Formula & Space group & Case & Method & Result & expt. \\
\hline
ordered Ba$_{0.5}$Sr$_{0.25}$Ca$_{0.25}$TiO$_{3}$ & I4/mmm & +2% isotropic strain within the (110) plane & PBE0 & calculated band gap 4.0 eV & - \\
Co$_{3}$PtSi$_{4}$ & R3 & +2% strain applied along the [0001] axis & GGA-PBE & lattice constant a 6.372 Å; lattice constant c 8.118 Å; density 8.449 g/cm³; mean distance to the nearest neighbour 2.369 Å; shortest distance from Pt to its first shell of neighbours 2.430 Å; longest distance from Pt to its first shell of neighbours 2.807 Å & - \\
SbVTe$_{4}$ & Pmn2$_{1}$ & -1% isotropic strain within the (001) plane & PBE+D3(BJ) & lattice constant a 3.571 Å; lattice constant b 6.379 Å; lattice constant c 13.73 Å; density 7.252 g/cm³; mean distance to the nearest neighbour 2.772 Å; shortest distance from Te to its first shell of neighbours 2.699 Å & - \\
Cu (copper) & Fm-3m & - & rSCAN & volume 12 Å³ per atom & volume = 11.49 Å³/atom (180 K, diffraction) \\